[DFT-PBE] Ni₄TaAs₂ (space group P4₂/mnm): volume = 12.9 Å³/atom
[DFT-PBEsol] Cu₇Co₂Fe₃ (space group P4̄m2): volume = 11.3 Å³/atom
[DFT-PBE] TiNF (space group F4̄3m): volume = 10.0 Å³/atom
[DFT-PBEsol] Zn₂Pb₃S₃Se₂ (space group Cm): volume = 26.3 Å³/atom
[PET-OMat-S (machine-learned potential)] ZrGeO₄ (space group I4̄m2), under 4 GPa pressure: volume = 12.5 Å³/atom; vs experiment: ZrGeO4 (I41/a) at ambient pressure: volume 10.41 Å³/atom (diffraction)
[DFT-r2SCAN] TaNb2N3 (space group Cm): volume = 10.8 Å³/atom
[PET-OMat-S+D3(BJ) (machine-learned potential)] KCuH3 (space group I4/mcm), +2.4% uniaxial strain along [110]: volume = 11.2 Å³/atom
[PET-MAD-S 1.6 (machine-learned potential)] MoW₃Ta₂N₆ (space group Amm2), ε_[010] = +3%, uniaxial: volume = 10.5 Å³/atom
[MACE-MPA-0 (machine-learned potential)] IrRu₅ (space group P6̄m2), ε_[11̄00] = +0.8%, uniaxial: volume = 14.0 Å³/atom
[MACE-MPA-0 (machine-learned potential)] ZnPdTi₂ (space group P4/mmm), biaxial ε∥ = +1%, (001) plane: volume = 15.9 Å³/atom
[DFT-PBEsol] PtPdGeSi (space group Pm), biaxial ε∥ = +2%, (001) plane: volume = 15.7 Å³/atom
[DFT-PBEsol] ZnK₄P₂ (space group C222₁): volume = 30.4 Å³/atom; vs experiment: ZnK4P2 (R-3m): volume 34.53 Å³/atom (diffraction)
[non-SCC DFTB (tight binding)] orthorhombic tridymite (SiO₂) (space group C222₁), ε_[010] = +4.5%, uniaxial: volume = 14.2 Å³/atom; vs experiment: unstrained SiO2 (C2221): volume 15.08 Å³/atom (diffraction)
[PET-MAD-S 1.6 (machine-learned potential)] PtCo₃GeSi₃ (space group R3), biaxial ε∥ = -2.4%, (0001) plane: volume = 11.6 Å³/atom
[DFT-PBEsol] CoTi (space group P6̄m2): volume = 13.0 Å³/atom
[SCAN] hexagonal GaN: volume = 11.7 Å³/atom; vs experiment: volume 11.52 Å³/atom (diffraction)
[DFT-PBE] La₄SbBi₃ (space group Pm3̄m): volume = 36.3 Å³/atom
[CHGNet 0.3.0 (machine-learned potential)] Hg₂SSe (space group P4̄m2): volume = 28.7 Å³/atom
[DFT-PBEsol] Ni₂LuB₂Si (space group I4/mmm): volume = 12.3 Å³/atom
[PET-OMat-S (machine-learned potential)] AlRuBi₂O₆ (space group P4/mmm), under 8 GPa pressure: volume = 11.3 Å³/atom
[DFT-PBEsol] Au₃InO₂ (space group Pmma): volume = 18.6 Å³/atom
[DFT-PBE] In₃Au₂Sb (space group R3m), biaxial ε∥ = -1.5%, (0001) plane: volume = 25.7 Å³/atom
[DFT (LDA)] Heusler AlCo₂V: volume = 11.1 Å³/atom
[Stillinger-Weber (force field)] HgZnSe2 (space group P3m1), P3m1 order with 38% unlike pairs: volume = 25.3 Å³/atom
[DFT-PBEsol] CdMgNF (space group P3m1), under 3 GPa pressure: volume = 14.8 Å³/atom
[MACE-MPA-0 (machine-learned potential)] TiCaO₂Te (space group P4/mmm): volume = 18.3 Å³/atom
[SevenNet-0 (machine-learned potential)] B-Ta2O5 (space group C2/c), -1.2% biaxial strain in the (001) plane: volume = 12.3 Å³/atom; vs experiment: unstrained Ta2O5 (Pmmm): volume 12.73 Å³/atom (diffraction)
[DFT (LDA)] AlGaN₂ (space group P4/mmm): volume = 8.7 Å³/atom
[PET-OMat-S (machine-learned potential)] NiCoSi₂ (space group Pmn2₁): volume = 11.9 Å³/atom
[DFT-PBE] rock salt CsI: volume = 60.5 Å³/atom; vs experiment: CsI (Pm-3m): volume 47.62 Å³/atom (diffraction)
[DFT-PBEsol] Al₂Ru₃Nb (space group Cmmm), ε_[001] = +3.6%, uniaxial: volume = 14.2 Å³/atom
[MACE-MPA-0 (machine-learned potential)] NiCo₃Si₈ (space group Cmmm), biaxial ε∥ = -4.5%, (001) plane: volume = 12.4 Å³/atom